Computed values

## Ag2ZnCrF7 (Imma)
r²SCAN results
largest local spin magnetic moment μ_spin: 2.880 μB

## RuNi (C2/m)
PBEsol results
average distance from the Ni site to its 12 nearest neighbors: 2.562 angstrom

## ordered LiCl0.5Br0.5 (R-3m), +2.25% shear strain between [1-100] and [0001]
PBE results
E_strained − E_unstrained: 0.482 meV/atom
shear stress τ: 0.360 GPa

## SnSi4C3Ge2 (R3m), at 4 GPa
LDA results
volume per atom: 14.5 Å3/atom

## TaTiN2 (Pmm2)
MACE-MPA-0 (machine-learned potential) results
volume per atom: 10.3 Å3/atom

## Fe3In2 (R-3m)
vdW-DF-C09 results
magnetization M: 1.17 μB/atom

## GeO, nanosheet
LDA results
CBM depth below vacuum: 3.77 eV

## GaIn2N3 (P3m1)
PET-MAD-S 1.6 (machine-learned potential) results
elastic stiffness constant C44: 55.15 GPa
Poisson's ratio from the Hill-averaged bulk and shear moduli: 0.312
empirical Vickers hardness estimate: 9.792 GPa
longitudinal wave velocity of the polycrystalline aggregate: 5.968 km/s
transverse acoustic velocity vT in polycrystalline form: 3.117 km/s
Debye temperature ΘD from the average sound velocity: 429.2 K

## ZnAl2 (P-3m1), -3% biaxial strain in the (0001) plane
PET-OMAD-S (machine-learned potential) results
lowest optical phonon frequency at Γ (imaginary shown as negative): 100.1 cm⁻¹

## calcite-type InBO3
MACE-MPA-0 (machine-learned potential) results
lowest optical phonon frequency at Γ (imaginary shown as negative): 146.9 cm⁻¹

## YTiSi (P4/nmm)
PBEsol results
density of electronic states g(E) within roughly 0.2 eV on either side of the Fermi level: 1.065 states/eV per atom
largest local spin magnetic moment μ_spin: 0.000 μB

## Ba2PtAuAs2 (P-6m2), +1.5% biaxial strain in the (11-20) plane
PBE results
a-axis lattice constant: 4.497 angstrom
c: 9.659 angstrom
volumetric mass density: 8.127 g/cc
average nearest-neighbor distance: 2.862 angstrom
minimum distance from Pt to its nearest neighbors: 2.569 angstrom
longest Pt bond length in the first coordination shell: 2.599 angstrom

## 15R-SiC
HSE03 results
calculated band gap: 2.67 eV
experimental value: band gap 3.0 eV (15R, indirect)

## SrCaRu2O6 (Imm2), +2% uniaxial strain along [100]
AM05 results
magnetization M: 0.24 μB/atom

## Ni6Si2Ge (P-6)
PW91 results
density of electronic states g(E) within roughly 0.2 eV on either side of the Fermi level: 0.306 states/eV per atom

## LaY2LuO6 (P3m1), +1.5% uniaxial strain along [0001]
PBE results
mean lateral strain ε_lat: -0.371 %

## CrHf4NbN6 (P-3m1)
LAK results
density of electronic states g(E) within roughly 0.4 eV on either side of the Fermi level: 0.292 states/eV per atom
spin polarisation of the electronic states near the Fermi level: -6.47 %
largest local spin magnetic moment μ_spin: 2.277 μB

## ordered Zn0.25Cd0.75Te (P-43m), -2.4% uniaxial strain along [110]
MACE-MPA-0 (machine-learned potential) results
lowest optical phonon frequency at Γ (imaginary shown as negative): 31.30 cm⁻¹

## demicheleite-(Cl) (BiSCl) (Pnma), -1.5% uniaxial strain along [010]
PBE+D3(BJ) results
a-axis lattice constant: 7.793 angstrom
lattice parameter b: 3.927 angstrom
c: 9.829 angstrom
volumetric mass density: 6.105 g/cc
average nearest-neighbor distance: 2.733 angstrom
minimum distance from Bi to its nearest neighbors: 2.639 angstrom
experimental value: BiSCl (Pnma): a = 7.7, b = 4, c = 9.87 Å (diffraction, on the paper's own axes); unstrained BiSCl (Pnma): density 6.04 g/cm³ (298 K, X-ray)

## W2MoS6, sheet
rVV10 results
ionization energy: 5.90 eV

## C (Fd-3m), -3% uniaxial strain along [001], other dimensions held
LDA results
remark: without LO-TO splitting
top zone-centre optical mode: 1377 cm⁻¹
experimental value: unstrained C (diamond, Fd-3m): highest zone-centre phonon 1332 cm⁻¹ (single crystal, T2g, Raman)

## cinnabar-type HgSe
LDA results
remark: doubtful: it includes the strain energy of another functional's geometry
E − EZB: 12.28 meV/atom

## TiMo3S4Se4 (Pmm2), +3% biaxial strain in the (010) plane
rev-vdW-DF2 results
E_strained − E_unstrained: 22.02 meV/atom
mean in-plane normal stress in the tension-positive convention: 5.950 GPa

## Zn6S3Te2Se (P31m)
PBEsol results
directionally averaged hole effective mass (harmonic mean): 0.250 m0